First-principles data

Formula & Symmetry & measured & Method & Remark & Heat of formation [eV atom⁻¹] \\
\hline
tetragonal perovskite LiLaTi$_{2}$O$_{6}$ & - & - & PBEsol & - & -3.13 \\
alpha-quartz GeO2 & P3121 & formation enthalpy -551 kJ/mol (hexagonal, 298 K) & r²SCAN & doubtful: it includes the strain energy of another functional's geometry & -1.75 \\
ScSbSe2Te & R3m & - & r²SCAN+rVV10 & doubtful: it includes the strain energy of another functional's geometry & -1.04 \\
trigonal LaLuO$_{3}$ & P3m1 & - & PBE & - & -3.40 \\
cubic CaCu$_{3}$Ru$_{4}$O$_{12}$ & Im$\bar{3}$ & - & PBEsol & doubtful: it includes the strain energy of another functional's geometry & -1.12 \\
monoclinic SrCrAlO$_{4}$ & C2 & - & PBE+U & - & -2.84 \\
CoAg2Al & R-3m & - & PBEsol & - & 0.21 \\
ErNi5Sn & Pnma & - & PBE & - & -0.38 \\
monoclinic HfCoSiGe & Pm & - & MACE-MPA-0 (machine-learned potential) & - & -0.38 \\
orthorhombic Fe$_{2}$PdPt$_{3}$Ni$_{2}$ & Pmmm & - & PET-OMat-S (machine-learned potential) & - & -0.18 \\
monoclinic ordered SnS$_{1.5}$Se$_{0.5}$ & P2$_{1}$/m & - & LDA+SOC & doubtful: it includes the strain energy of another functional's geometry & -0.47 \\
monoclinic Hf$_{2}$TiNbO$_{8}$ & P2/m & - & PBE & - & -3.14 \\
hexagonal Sn$_{3}$Ge$_{3}$P$_{5}$N$_{3}$ & P$\bar{6}$ & - & MACE-MPA-0 (machine-learned potential) & doubtful: it relaxed to a cell whose proportions differ from the given one's by over 8% & 0.29 \\
tetragonal CuAl$_{3}$ & P4/mmm & - & PBE & - & -0.10 \\
cubic Dy$_{3}$Co$_{4}$Al$_{4}$ & I$\bar{4}$3m & - & PBE & - & -0.42 \\
tetragonal ZrWSe$_{5}$ & I4mm & - & PBEsol & - & -0.13 \\
monoclinic ordered Cd$_{0.25}$Zn$_{0.75}$O & Cm & - & PBEsol & - & -1.34 \\
monoclinic Ta$_{2}$TiCN$_{2}$ & Cm & - & PBE & - & -0.92 \\
trigonal MoReSe$_{2}$Te$_{2}$ & P3m1 & - & r²SCAN+D3(BJ) & - & -0.23 \\
tetragonal Ti$_{2}$NiSi$_{6}$ & I4/mmm & - & PBEsol & - & -0.44 \\
tetragonal Pb$_{2}$ScBiO$_{6}$ & P4/mmm & - & PBE & - & -1.54 \\
hexagonal ordered InGa$_{0.5}$Al$_{0.5}$O$_{3}$ & P$\bar{6}$m2 & - & r²SCAN & doubtful: it includes the strain energy of another functional's geometry & -2.23 \\
monoclinic Ti$_{3}$SiO$_{8}$ & P2/m & - & PBE & doubtful: it includes the strain energy of another functional's geometry & -2.86 \\
rhombohedral ordered Sn$_{0.25}$Si$_{0.75}$ & R3 & - & r²SCAN+rVV10 & doubtful: it includes the strain energy of another functional's geometry & 0.12 \\
B2 PtAl & Pm-3m & PtAl (P213): formation enthalpy -199.9 kJ/mol (quoted from the de Boer and Pretorius compilations) & PET-OMat-S (machine-learned potential) & - & -0.94 \\
monoclinic HfV$_{3}$Si$_{4}$ & Pm & - & LDA & - & -0.53 \\
rhombohedral PbB$_{2}$SnO$_{6}$ & R$\bar{3}$ & - & r²SCAN & doubtful: it includes the strain energy of another functional's geometry & -2.21 \\
cubic LiCaGa$_{2}$ & F$\bar{4}$3m & - & PET-MAD-S 1.6 (machine-learned potential) & - & -0.32 \\
W2S3Se & P3m1 & - & optB88-vdW & doubtful: it includes the strain energy of another functional's geometry & -0.63 \\
trigonal Y$_{2}$SbTe$_{2}$S & P$\bar{3}$m1 & - & MACE-MPA-0 (machine-learned potential) & - & -1.04 \\
YSiGeNbO8 & I-4m2 & - & LDA & - & -2.97 \\
hexagonal NbPF & P$\bar{6}$m2 & - & vdW-DF-C09 & doubtful: it includes the strain energy of another functional's geometry & -1.15 \\